PET-OMat-S (machine-learned potential) run on CoF2 (space group P42/mnm) finished: GH = 36.27 GPa, Young's modulus (Voigt–Reuss–Hill average) = 96.72 GPa, isotropic Poisson ratio (VRH) = 0.334, vL (polycrystal) = 5.724 km s⁻¹, isotropic aggregate VS = 2.861 km s⁻¹, elastic Debye temperature θD = 416.1 K [measured: shear modulus 39.22 GPa (rutile, 298 K, Hill average from single-crystal elastic constants, resonance), Poisson's ratio 0.347 (rutile, 298 K, Hill average from single-crystal elastic constants, ultrasonic pulse), longitudinal speed of sound 5.438 km/s (rutile, 298 K, isotropic Hill average from single-crystal elastic constants, resonance), transverse speed of sound 2.92 km/s (rutile, polycrystal), Debye temperature 428 K (from elastic constants)]
GGA-PBEsol run on FeB-type zirconium monosilicide finished: average DOS within approximately ±0.2 eV of the Fermi level = 0.239 states/eV per atom